Simulation summary

Q: What does mBJ give for GeSiO4 (Pmmm)?
A: The theoretical band gap is 4.73 eV.

Task: estimate the HSE result for Y2TiIrSi2 (P-4m2).
Answer: theoretical band gap 0.00 eV

Q: What does v2-sregTM give for SnCuNi (Imma) (at p = 4.5 GPa)?
A: The theoretical band gap is 0.00 eV.

Task: estimate the PBEsol+D3 result for ZnMgO2 (Cm).
Answer: theoretical band gap 1.91 eV
Experiment gives Mg0.5Zn0.5O (alloy) a band gap of 4.5 eV (film, metastable solid solution).

Task: estimate the AM05 result for PtIrNi (P3m1) (on the lattice of PtCoNi).
Answer: theoretical band gap 0.00 eV

Q: What does HSE give for CaNbB4 (P6/mmm)?
A: The theoretical band gap is 0.00 eV.

Q: What does r²SCAN give for TaNiPt (C2/m) (+1% biaxial strain in the (001) plane)?
A: The theoretical band gap is 0.00 eV.

Task: estimate the HSE result for Y2LaB6 (R-3m) (+3% (0001) biaxial strain, out-of-plane dimension fixed).
Answer: theoretical band gap 0.00 eV

Q: What does AM05 give for Sr4TeSe3 (P4/mmm)?
A: The theoretical band gap is 1.91 eV.

Q: What does HSE give for SnSeTe (C2/m) (ε_biax = -0.5% in the (100) plane)?
A: The theoretical band gap is 0.00 eV.

Task: estimate the r²SCAN+SOC result for Zn2Rh4TiGe (P4/mmm).
Answer: theoretical band gap 0.00 eV

Q: What does DD-r²SCANH give for Se7O6F30 (R-3)?
A: The theoretical band gap is 6.69 eV.

Task: estimate the HSE06+D3(BJ) result for ReWS2Te2 (Cm) (at p = 6 GPa).
Answer: theoretical band gap 0.00 eV

Task: estimate the r²SCAN result for IrCsS2 (P63/mmc).
Answer: theoretical band gap 1.49 eV

Task: estimate the r²SCAN+D3(BJ) result for montroydite (mercuric oxide) (ε_biax = -0.8% in the (010) plane).
Answer: theoretical band gap 1.43 eV
As measured, unstrained HgO (montroydite, Pnma) has a band gap of 1.9 eV.

Task: estimate the r²SCAN result for Hf2Si (dihafnium silicide) (I4/mcm) (-1.5% uniaxial deformation along [100]).
Answer: theoretical band gap 0.00 eV

Task: estimate the PBEsol+D3 result for Ar (argon) (Im-3m) (at p = 2 GPa).
Answer: theoretical band gap 8.91 eV
Measurements on Ar (solid, Fm-3m) at ambient pressure find a band gap of 14.17 eV (Wannier exciton series limit, exciton absorption spectra).

Q: What does HSE give for HfCuNS (R-3m)?
A: The theoretical band gap is 1.82 eV.

Task: estimate the sX-LDA result for lonsdaleite silicon.
Answer: theoretical band gap 0.65 eV
In experiments on it, the band gap is 1.2 eV (4-layer polytype, optical transmission).

Task: estimate the HSE06+D3 result for C5FeO5 (C2/c) (at p = 1.5 GPa).
Answer: theoretical band gap 4.79 eV

Task: estimate the HSE06+D3 result for C4H12Br6O4Ta2 (P-1).
Answer: theoretical band gap 3.60 eV

Q: What does HSE give for NiNb2 (Fmmm)?
A: The theoretical band gap is 0.00 eV.

Q: What does rVV10 give for Pd12Ta (Im-3)?
A: The theoretical band gap is 0.00 eV.

Task: estimate the DSH result for ZnSiPSb (Cc) (at the lattice parameters of ZnSiPAs).
Answer: theoretical band gap 1.02 eV

Q: What does DD-PBE0 give for C10H6O6 (C2/c)?
A: The theoretical band gap is 4.94 eV.

Q: What does sX-LDA give for LiNaFr2Se2 (P-4m2) (-3% uniaxial deformation along [100])?
A: The theoretical band gap is 2.15 eV.

Task: estimate the DFT-LDA result for Pb4CdZnSr4O2S12 (P-4).
Answer: theoretical band gap 0.91 eV

Task: estimate the DFT-LDA result for Hf2TeSeH2Br2 (Pm).
Answer: theoretical band gap 1.50 eV

Q: What does HSEsol give for ZnMnLa2As2S2 (P-4m2)?
A: The theoretical band gap is 0.73 eV.

Task: estimate the M11 result for MnS6F2 (C2/m) (ε_biax = -1.2% in the (010) plane).
Answer: theoretical band gap 7.13 eV

Q: What does r²SCAN give for Pt5CdSi (P4/mmm)?
A: The theoretical band gap is 0.00 eV.

Q: What does DD-r²SCANH give for Ca4N2HBr (R-3m)?
A: The theoretical band gap is 3.80 eV.